Calculated properties

crystal & space group & case & functional & remark & result & experiment \\
\hline
CoPt3Al12 & P4/mmm & -2.25% biaxial strain in the (001) plane, other dimensions held & HSE06 & - & D(E) averaged from about 0.4 eV below to about 0.4 eV above E$_F$ 0.294 states/eV per atom & - \\
zinc fluorogermanate (ZnGeF$_6$) & P$\bar{3}$1c & - & GLLB-SC & - & calculated minimum direct band gap 8.078 eV & - \\
C$_{12}$H$_{10}$Cl$_2$CdN$_2$O$_4$ & P$\bar{1}$ & - & LDA & doubtful: it includes the strain energy of another functional's geometry & formation enthalpy -0.49 eV/atom & - \\
C$_{15}$H$_{10}$Se$_2$ & P$\bar{1}$ & - & r2SCAN+D3(BJ) & doubtful & hole effective mass (harmonic mean over directions) 5.168 mₑ & - \\
Ca$_2$LaPt$_2$PdGa$_3$ & Amm2 & P = 9 GPa & r2SCAN & - & D(E) averaged from about 0.2 eV below to about 0.2 eV above E$_F$ 0.505 states/eV per atom & - \\
MnCo$_2$Zn$_3$ & Cmmm & - & LDA & - & calculated E$_{gap}$ 0.00 eV & - \\
Ca$_3$Ni$_2$O$_6$ & R$\bar{3}$c & - & PBEsol+DMFT & - & largest lasting magnetic moment of any d shell in the paramagnetic regime 1.876 μ_B; largest unscreened (instantaneous) d-shell local moment 1.915 μ_B & - \\
PbN3Br & P21/m & - & HSE06 & - & calculated minimum direct band gap 3.913 eV; 50th-percentile optical transition energy 6.351 eV & - \\
chalcopyrite copper gallium ditelluride & - & +1% [110] uniaxial strain & HSE06 & - & calculated minimum direct band gap 1.296 eV; hole effective mass (harmonic mean over directions) 0.212 mₑ; strain-induced change in total energy 0.602 meV atom⁻¹; uniaxial stress σ (positive in tension) 0.695 GPa & CuGaTe2 (I-42d): hole mass = 0.65 m_e (powder, doped, 300 K, density-of-states mass from measured Seebeck and Hall data); unstrained CuGaTe2 (chalcopyrite, I-42d): band gap = 1.23 eV \\
YInOS2 & P4/nmm & - & PBEsol & - & lowest ω$_{opt}$(Γ) (< 0 if imaginary) 26.89 cm^-1 & - \\
Se$_2$S & P2$_1$ & P = 2 GPa & HSE06+D3 & - & average electron effective mass 0.38 mₑ & - \\
WTe3Se8 & R-3m & - & rev-vdW-DF2 & doubtful: the average over energy may be far from the value at the Fermi level itself, and can even change the other way & D(E) averaged from about 0.4 eV below to about 0.4 eV above E$_F$ 0.388 states/eV per atom & - \\
K$_3$Na$_2$AuO$_2$Te & P$\bar{4}$m2 & - & r2SCAN+D3(BJ)-ATM & - & formation enthalpy -1.17 eV/atom & - \\
IrGa2O6 & Pnnm & +1% uniaxial strain along [100] & MACE-MPA-0 (machine-learned potential) & - & V/N 11.2 Å^3/atom & - \\
HfZrSn$_2$As$_2$ & I$\bar{4}$m2 & - & SevenNet-l3i5 (machine-learned potential) & - & V/N 21.1 Å^3/atom & - \\
C$_4$H$_{16}$Cl$_6$N$_2$Pt & Immm & P = 2 GPa & r2SCANh & - & calculated minimum direct band gap 3.295 eV & - \\